Simulation summary

Zr2SiN4 in Pm
functional: GLLB-SC
remark: doubtful
m_e*: 1.04 mₑ

tetragonal ordered ZnS0.5Se0.5 in P-4m2, -0.75% isotropic strain within the (110) plane
functional: GGA-PBE
m_e*: 0.13 mₑ

cubic SrTiO3, uniaxially strained by -2% along [110]
functional: PW91
m_e*: 0.56 mₑ
expt.: SrTiO3 (Pm-3m): electron mass 1.8 mₑ (roughly, a density-of-states mass, at light doping, below 9 K, from the electronic specific heat, on Nb-doped single crystals)

rhombohedral ordered AlTe0.5Se0.5 in R3m
functional: optB88-vdW
remark: doubtful
m_e*: 0.44 mₑ

edgarbaileyite (Hg6Si2O7), uniaxially strained by -0.8% along [100]
functional: PBE+D3(BJ)
m_e*: 0.68 mₑ

monoclinic W2Mo2Se7Te in Pm
functional: GFN1-xTB (tight binding)
remark: doubtful: it relaxed to a cell whose proportions differ from the given one's by over 8%
m_e*: 0.87 mₑ

RbScF4 in P4/mbm
functional: GGA-PBE
remark: doubtful
m_e*: 2.52 mₑ

monoclinic MgZnGe2O6 in Cm
functional: rSCAN
m_e*: 0.27 mₑ

macedonite (PbTiO3)
functional: rev-vdW-DF2
remark: doubtful
m_e*: 0.81 mₑ

monoclinic InGa2AlO6 in Cm
functional: optB88-vdW
m_e*: 0.25 mₑ

Sn4S7Se in P3m1, +4.5% uniaxial strain along [0001], other dimensions held
functional: PBE+D3(BJ)
m_e*: 0.40 mₑ

tetragonal SrPbZr2O6 in P4/mmm, keeping the SrPbTi2O6 lattice
functional: r²SCAN
remark: doubtful
m_e*: 0.84 mₑ

rhombohedral Y2GeTiO6 in R32
functional: PBEsol+U
remark: doubtful
m_e*: 2.29 mₑ

cubic ordered AlSb0.25As0.75 in P-43m, under uniaxial strain of +3% in the [001] direction, other dimensions fixed
functional: PBEsol+D3(BJ)
m_e*: 0.14 mₑ

orthorhombic Ca2BiTaO6 in Pmm2
functional: TPSS
m_e*: 2.06 mₑ

β-quartz GeO2 in P6_222, pressurized to 12 GPa
functional: GGA-PBE
m_e*: 0.42 mₑ

MoS2, 2D sheet, both in-plane lattice constants changed by -2.4%
functional: GGA-PBE
m_e*: 0.74 mₑ

orthorhombic SnGeSi2O8 in Pmmm
functional: r²SCAN
m_e*: 0.32 mₑ

trigonal InAl2P2As in P3m1, +2.25% [1-100]/[11-20] shear strain
functional: LAK
m_e*: 0.38 mₑ

ScInAl2O6 in R3, -4.5% uniaxial strain along [0001]
functional: WC
m_e*: 0.40 mₑ

monoclinic ordered Ge0.25Si0.75O2 in P2/m, keeping the SnSi3O8 lattice
functional: PW91
m_e*: 0.35 mₑ

orthorhombic MgSnTa2O8 in Amm2, -1% isotropic strain within the (010) plane
functional: GGA-PBE
m_e*: 1.00 mₑ

rhombohedral NaH6TeO6F in R3
functional: r²SCAN
m_e*: 0.73 mₑ

orthorhombic ordered Sn0.25Ge0.75O2 in Cmmm, uniaxially strained by -1.2% along [010]
functional: GGA-PBEsol
m_e*: 0.20 mₑ

cubic CsSnBr3 in Pm-3m, -1% biaxial strain in the (110) plane
functional: r²SCAN
remark: doubtful: the result may have an error that comes from the set-up or the analysis
m_e*: 0.12 mₑ

trigonal ordered MoS1.5Se0.5 in P3m1
functional: PBE+D3(BJ)
m_e*: 0.58 mₑ

tetragonal NaAlS2 in I4_1/amd
functional: PBE+D3
m_e*: 0.57 mₑ

Al3PAs2 in P3m1, on the lattice of Ga3PAs2
functional: PBE+D3
m_e*: 0.33 mₑ

orthorhombic ZnPbS2 in Pmmn
functional: DFT-LDA
remark: doubtful: the gap is so narrow that the bands may be inverted
m_e*: 0.27 mₑ

8H-SiC, +1.5% biaxial strain in (0001), no Poisson relaxation
functional: GGA-PBE
m_e*: 0.39 mₑ
expt.: unstrained SiC (α, wurtzite, P63mc): electron mass 0.6 m_e

rhombohedral CaCN2 in R-3m
functional: GGA-PBE
m_e*: 0.62 mₑ

TiGeO4 in Pmmm, +2% uniaxial strain along [100]
functional: GGA-PBE
m_e*: 0.44 mₑ